Compound & Space group & Case & Functional & Result & expt. \\
\hline
ScVAsSe2 & P2/c & - & r2SCAN+rVV10 & heat of formation -1.16 eV per atom & - \\
SrRbSb & P4/nmm & - & DFT-HSE06 & theoretical E_gap 1.85 eV & - \\
Re2FePt & P-6m2 & - & DFT-r2SCAN & shear modulus 119 GPa; Young's modulus 313 GPa & - \\
Ni6AlSi & P-6m2 & - & DFT-r2SCAN & D_calc 7.92 g/cm^3; atomisation energy per atom 4.92 eV per atom & - \\
ZrO2 & P21/m & - & DFT-r2SCAN & average volume per atom 11.8 Å³ per atom & ZrO2 (P21/c): volume 11.72 Å³/atom (diffraction) \\
K2Ba2Fe3Ru5As4P4 & P1 & - & DFT-r2SCAN & D_calc 5.81 g/cm^3; energy relative to competing phases 38 meV atom⁻¹; atomisation energy per atom 4.53 eV per atom; D(E_F) 0.31 per eV per atom & - \\
SrGe2VO6 & C2/c & - & r2SCAN+U & shear modulus 52 GPa; Young's modulus 135 GPa & - \\
TiO7N2 & I-4 & - & r2SCAN+rVV10 & heat of formation -1.14 eV per atom & - \\
FeZn2LiS4 & Pmc2_1 & (110) face & DFT-r2SCAN & surface energy σ 0.47 J/m^2 & - \\
WVN3 & P-6m2 & - & DFT-r2SCAN & D_calc 8.86 g/cm^3; energy relative to competing phases 231 meV atom⁻¹; atomisation energy per atom 5.99 eV per atom; D(E_F) 0.25 per eV per atom & - \\
Be4AlO4N & R-3m & - & DFT-r2SCAN & heat of formation -2.63 eV per atom & - \\
BeNi2Si2 & P-3m1 & - & DFT-r2SCAN & average volume per atom 11.2 Å³ per atom & - \\